{"compound": "SrHOF", "space_group": "P63mc, #186", "system": "+3% shear strain between [1-100] and [11-20]", "method": "HSE06 hybrid DFT", "me* [m_e]": 0.50}
{"compound": "BI3", "space_group": "P63/m", "system": "at 8 GPa", "method": "PET-OMat-S+D3(BJ) (machine-learned potential)", "isotropic shear modulus μ (Hill approximation) [GPa]": 12.53, "isotropic Young's modulus in the Voigt–Reuss–Hill (VRH) scheme [GPa]": 34.53, "elastic stiffness constant C11 [GPa]": 92.65, "elastic stiffness constant C12 [GPa]": 35.74, "elastic stiffness constant C13 [GPa]": 26.45, "elastic stiffness constant C33 [GPa]": 69.11}
{"compound": "AuS2Cl", "space_group": "C2221, #20", "system": "+1% uniaxial strain along [100]", "method": "TASK", "directional harmonic mean hole mass ⟨1/mh*⟩⁻¹ [m_e]": 1.458}
{"compound": "nitrogen dioxide (NO2)", "space_group": "P-1, #2", "system": "at 4.5 GPa", "method": "r2SCAN+D3(BJ)", "remark": "doubtful", "me* [m_e]": 2.41}
{"compound": "C38H52N2Te2", "space_group": "P-1, #2", "method": "HSE06+D3", "calculated lowest direct bandgap [eV]": 2.234}
{"compound": "Fe3Ni2", "space_group": "P4/mmm, #123", "method": "r2SCAN meta-GGA", "magnetic moment [μ_B/atom]": 1.96, "observed": "Fe0.6Ni0.4 (alloy, Fm-3m): saturation moment per atom = 1.673 μB (5 K, SQUID magnetometry)"}
{"compound": "CuGa2Te4", "space_group": "I-42m", "system": "started as Fmm2", "method": "HSE06 hybrid DFT", "volume per atom [Å³/atom]": 29.4}
{"compound": "CaLi4P2", "space_group": "Cmmm, #65", "method": "DFT (PBEsol)", "heat of formation [eV per atom]": -0.62}
{"compound": "oxygen (O)", "space_group": "P42/mnm, #136", "system": "at 2 GPa", "method": "r2SCAN+D3(BJ)", "maximum site-projected spin moment [Bohr magnetons]": 0.831, "median energy of optical transitions [eV]": 15.13}
{"compound": "TiNi2Ga", "space_group": "P4/mmm, #123", "system": "-0.8% biaxial strain in the (001) plane", "method": "optB86b-vdW", "density of states N(E) averaged over approximately EF ± 0.2 eV [states/eV per atom]": 0.817, "Fermi velocity averaged over the Fermi surface [10⁵ m/s]": 2.819}
{"compound": "Ag2MgCl2Br2", "space_group": "Cmmm, #65", "method": "HSE06 hybrid DFT", "me* [m_e]": 0.31}
{"compound": "1T-HfTe2", "space_group": "P-3m1", "method": "DFT-LDA", "volume per atom [Å³/atom]": 27.4}
{"compound": "PbZrSn2O7", "space_group": "P21/m, #11", "method": "MACE-MPA-0 (machine-learned potential)", "isotropic shear modulus μ (Hill approximation) [GPa]": 45.51, "isotropic Young's modulus in the Voigt–Reuss–Hill (VRH) scheme [GPa]": 119.7, "ν_VRH": 0.315, "vL (polycrystal) [km/s]": 5.062, "polycrystalline transverse sound velocity [km/s]": 2.633, "Debye temperature from elastic wave velocities [K]": 356.5}
{"compound": "TiW2Mo4Al", "space_group": "R-3m", "system": "R-3m order with 100% unlike pairs", "method": "optB88-vdW", "density of states N(E) averaged over approximately EF ± 0.4 eV [states/eV per atom]": 0.809}
{"compound": "TiHf2VO8", "space_group": "C222, #21", "system": "+2% biaxial strain in the (100) plane, other dimensions held", "method": "r2SCAN meta-GGA", "average nearest-neighbour interatomic distance [Å]": 1.985, "minimum first-shell coordination distance d_min of V [Å]": 1.973, "distance from V to its farthest first-shell neighbor [Å]": 1.985}
{"compound": "Ti3Pt4Bi4", "space_group": "I-42m, #121", "system": "+1% biaxial strain in the (100) plane", "method": "r2SCAN meta-GGA", "ΔE vs. the undeformed cell [meV per atom]": 1.749, "⟨σ∥⟩ (tension positive) [GPa]": 1.279}